DFT results

LDA predicts that monoclinic Rb$_{2}$NaRhI$_{5}$Br in Cm (remark: doubtful) has a ⟨ε$_{∞}$⟩ of 4.641 and a directionally averaged long-wavelength refractive index of 2.154. PBEsol predicts that BaLa2S4 in Fd-3m has a ⟨ε$_{∞}$⟩ of 5.012, a directionally averaged long-wavelength refractive index of 2.239 and an optical anisotropy Δn (n$_{e}$ − n$_{o}$) of 0.000. r2SCAN+D3(BJ)-ATM predicts that LiGeTaO5 in C2/c has a ⟨ε$_{∞}$⟩ of 3.821 and a directionally averaged long-wavelength refractive index of 1.955. PBEsol gives GaAlTe3 in Cc (remark: doubtful) a ⟨ε$_{∞}$⟩ of 10.14 and a directionally averaged long-wavelength refractive index of 3.184. LDA gives InAlWO6 in P-31c a ⟨ε$_{∞}$⟩ of 5.054, a directionally averaged long-wavelength refractive index of 2.248 and an optical anisotropy Δn (n$_{e}$ − n$_{o}$) of -0.114. r2SCAN+D4 gives trigonal CaAgCl$_{3}$ in P-31m a ⟨ε$_{∞}$⟩ of 3.084, a directionally averaged long-wavelength refractive index of 1.756 and an optical anisotropy Δn (n$_{e}$ − n$_{o}$) of -0.065. HLE16 predicts that rhombohedral zinc fluosilicate in R-3 has a ⟨ε$_{∞}$⟩ of 1.856, a directionally averaged long-wavelength refractive index of 1.362 and an optical anisotropy Δn (n$_{e}$ − n$_{o}$) of 0.005. LDA predicts that Rb3RhF6 in R-3 has a ⟨ε$_{∞}$⟩ of 2.474, a directionally averaged long-wavelength refractive index of 1.573 and an optical anisotropy Δn (n$_{e}$ − n$_{o}$) of 0.003. r2SCAN+D3(BJ)-ATM predicts that rhombohedral Cs$_{5}$CuSbAs in R3m has a ⟨ε$_{∞}$⟩ of 6.393 and a directionally averaged long-wavelength refractive index of 2.529. r2SCAN+D3(BJ) gives monoclinic ordered Ca$_{2}$Mg$_{0.5}$Zn$_{0.5}$O$_{3}$ in C2/m a ⟨ε$_{∞}$⟩ of 3.692 and a directionally averaged long-wavelength refractive index of 1.921. PBEsol predicts that tetragonal MgTl$_{2}$SnS$_{4}$ in I-42m (remark: doubtful) has a ⟨ε$_{∞}$⟩ of 7.976 and a directionally averaged long-wavelength refractive index of 2.824. PBEsol predicts that trigonal ordered LiBa$_{0.5}$Ca$_{0.5}$As in P-3m1 (remark: doubtful) has a ⟨ε$_{∞}$⟩ of 10.02, an average lattice thermal conductivity at 300 K of 1.556 W m-1 K-1, a basal-plane (⊥ c) lattice thermal conductivity at T = 300 K of 1.841 W m-1 K-1, a lattice thermal conductivity in the c direction at 300 K of 0.985 W m-1 K-1, a Tr(κ$_{L}$)/3 at 300 K with zero isotopic mass variance of 1.570 W m-1 K-1 and a directionally averaged long-wavelength refractive index of 3.166. PBEsol predicts that InGa2Al2As5 in I-4m2 (remark: doubtful) has a ⟨ε$_{∞}$⟩ of 12.36, an average lattice thermal conductivity at 300 K of 17.04 W m-1 K-1, a basal-plane (⊥ c) lattice thermal conductivity at T = 300 K of 20.36 W m-1 K-1, a Tr(κ$_{L}$)/3 at 300 K with zero isotopic mass variance of 17.14 W m-1 K-1 and a directionally averaged long-wavelength refractive index of 3.515. PBEsol gives In2Al3N5 in R3m (at 10 GPa) (remark: doubtful) a ⟨ε$_{∞}$⟩ of 5.815 and a directionally averaged long-wavelength refractive index of 2.411. r2SCAN gives orthorhombic ordered KNa$_{0.75}$Li$_{0.25}$S$_{0.5}$Se$_{0.5}$ in Fmm2 a ⟨ε$_{∞}$⟩ of 3.424 and a directionally averaged long-wavelength refractive index of 1.850. In experiments on YAlO3 (Pnma), the refractive index is 1.96 and the size of the birefringence is 0.017 (single crystal, at 589 nm). In experiments on YAlO3 (orthorhombic distorted perovskite (Pbnm), Pnma), the electronic permittivity is 3.625 (single crystal, along b, 300 K, spectroscopic ellipsometry). r2SCAN gives hexagonal yttrium monoaluminate in P6$_{3}$cm a ⟨ε$_{∞}$⟩ of 3.537, a directionally averaged long-wavelength refractive index of 1.881 and an optical anisotropy Δn (n$_{e}$ − n$_{o}$) of -0.043.